Pr2Fe2Pt6P (Amm2) by PBE -> cell length a 4.291 angstrom, b-axis length 17.99 angstrom, unit-cell edge length c 5.155 angstrom
PbSnSSe (Amm2), -0.8% uniaxial strain along [100] by rev-vdW-DF2 -> cell length a 4.256 angstrom, b-axis length 4.228 angstrom, unit-cell edge length c 11.76 angstrom, ρ 6.857 g/cc, average nearest-neighbour interatomic distance 2.726 angstrom, minimum distance from Se to its nearest neighbors 2.695 angstrom
WMo5 (C2/m), (100)-plane biaxial strain: +2% by r2SCAN -> cell length a 9.399 angstrom, b-axis length 4.558 angstrom, unit-cell edge length c 5.576 angstrom, ρ 11.40 g/cc, average nearest-neighbour interatomic distance 2.692 angstrom, minimum distance from W to its nearest neighbors 2.699 angstrom
NiCu2Zn (P4/mmm), +1.5% uniaxial strain along [001] by PBE -> cell length a 3.582 angstrom, unit-cell edge length c 3.762 angstrom, ρ 8.639 g/cc, average nearest-neighbour interatomic distance 2.533 angstrom, minimum distance from Ni to its nearest neighbors 2.533 angstrom, longest Ni bond length in the first coordination shell 2.597 angstrom; vs experimental value: unstrained NiCu2Zn (P4/mmm): a = 3.635, c = 3.635 Å (diffraction)